DFT results

With r2SCAN+rVV10, we obtain for BeGeSb2 (I-42d) a V/N of 25.1 Å^3/atom.
Calculations on ordered GaSe0.5S0.5 (P-3m1) with r2SCAN+rVV10 yield a V/N of 23.1 Å^3/atom.
With rev-vdW-DF2, we obtain for HgAsI (P21/m) a V/N of 32.1 Å^3/atom.
With LDA, we obtain for BaNiGe (Pnma) a V/N of 23.2 Å^3/atom. In experiments on it, the volume is 25.03 Å³/atom (293 K, diffraction).
Calculations on Ni5Si (P4/mmm) with r²SCAN yield a V/N of 10.5 Å^3/atom.
With HSEsol, we obtain for the barium titanium tin selenide Ba16Ti7SnSe32 (Cm) a V/N of 30.6 Å^3/atom.
Calculations on intermetallic ScMn6Sn6 (P6/mmm) with r²SCAN yield a V/N of 18.8 Å^3/atom.
With r2SCAN+rVV10, we obtain for Y2GaTe (Cmcm) a V/N of 26.2 Å^3/atom.
With r²SCAN, we obtain for the yttrium rhodium boride YRh4B4 (P4_2/nmc) a V/N of 11.6 Å^3/atom. In the lab, it shows a volume of 11.59 Å³/atom (diffraction).
Calculations on the magnesium indium sulfide MgIn2S4 (Fd-3m) with r²SCAN yield a V/N of 22.5 Å^3/atom. As measured, MgIn2S4 (Fd-3m) has a volume of 21.80 Å³/atom (diffraction).
With r²SCAN, we obtain for Pb24O47F (Pm) (spin-unpolarized) a V/N of 13.4 Å^3/atom.
With r²SCAN, we obtain for ordered Hf0.125Zr0.875V2O7 (R-3) a V/N of 17.7 Å^3/atom.
With r2SCAN+rVV10, we obtain for intermetallic Zr6Ru7Al16 (Fm-3m) a V/N of 15.9 Å^3/atom.
With r2SCAN+rVV10, we obtain for intermetallic LaTl2Bi2 (Cmcm) a V/N of 31.9 Å^3/atom.
With r²SCAN, we obtain for the hafnium silicide Hf3Si (P4_2/n) a V/N of 19.8 Å^3/atom.
Calculations on the rhenium boride Re7B3 (P6_3mc) with r²SCAN yield a V/N of 11.9 Å^3/atom.